Within r²SCAN, HfZrBeGe3Se (P4/nmm) is found to have an average volume per atom of 17.1 Å^3/atom. Within r²SCAN, Ba3Mo2O9 (R-3c) is found to have a G of 27 GPa and a Young's modulus of 73 GPa. Within HSE, CaMg7O8 (Fm-3m) is found to have a calculated band-gap energy of 6.09 eV. Within HSE, Ruddlesden-Popper barium orthoplumbate (I4/mmm) is found to have a calculated band-gap energy of 2.45 eV. Experiment gives it an optical gap of 1.45 eV (from a Tauc plot, at an unstated temperature, by diffuse reflectance, on a powder).